Computed values

* 2H-WTe2 [P63/mmc]: HSE theoretical band gap 1.15 eV [observed: WTe2 (1T' monolayer, Pmn21): band gap = 0.06 eV (monolayer, film, ARPES)]
* orthorhombic ScTeI [Pmmn, #59]: r2SCAN+D4 volume 34.2 Å³ per atom
* tetragonal CaHfH4 [I41/amd, #141]: r²SCAN formation energy -0.57 eV per atom
* monoclinic SOF2 [P21/c, #14]: r2SCAN, with a whole hole cross-section at the first peak of the S K edge with a whole hole 0.721 Mb, first peak of the S K edge with a whole hole 2477.1 eV, first inflection of the S K edge with a whole hole 2476.5 eV, tallest peak of the S K edge with a whole hole 2477.1 eV
* trigonal ZnTc2O8 [P-3, #147]: G0W0 with the Bethe-Salpeter equation (from r2SCAN) theoretical optical gap by G0W0 and the Bethe-Salpeter equation 3.13 eV, energy of the lowest direct exciton by G0W0 and the Bethe-Salpeter equation 3.22 eV, binding energy of the lowest singlet exciton on G0W0's levels 2.29 eV
* triclinic K2Na9LiAl2As6 [P1, #1]: HSE theoretical band gap 1.35 eV
* tetragonal Ba3SrSi8 [P-4m2, #115]: r²SCAN formation energy -0.39 eV per atom
* CuNi6O12 [I41/amd]: r²SCAN largest atomic moment 0.61 μB, magnetisation 0.06 T, size of the spin polarisation at Fermi level 100 %
* Fe3Ni [P4/mmm], (001) surface: r²SCAN surface energy 2.51 J/m²
* BN [P42/mnm]: a learned potential, quasi-harmonic to first order, on a structure that the potential relaxed and DFT didn't thermal expansion along c at 300 K by a learned potential -1.6 10⁻⁶/K [observed: BN (hexagonal layered (h-BN), P63/mmc): linear thermal expansion coefficient = 34 10⁻⁶/K (along c, 295 to 1263 K, in situ synchrotron x-ray powder diffraction)]
* orthorhombic Ru2Al4Si [Pnma, #62]: r²SCAN shear modulus 89 GPa, Young's modulus 222 GPa
* cubic ZnSc2O4 [Fd-3m, #227], temperature: 300: Boltzmann equation in r2SCAN mean lattice thermal conductivity in r2SCAN at 300 K 15.2 W/(m K), lattice thermal conductivity in its worst direction at 300 K by the Boltzmann equation in r2SCAN 15.17 W/(m K), ratio of the best direction's lattice thermal conductivity to the worst's at 300 K by the Boltzmann equation in r2SCAN 1.00, mean width of the phonons, as a share of their frequency, at 300 K by the Boltzmann equation in r2SCAN 1.76 %, share of the lattice thermal conductivity that is tunnelling between modes at 300 K by the Boltzmann equation in r2SCAN 3.58 %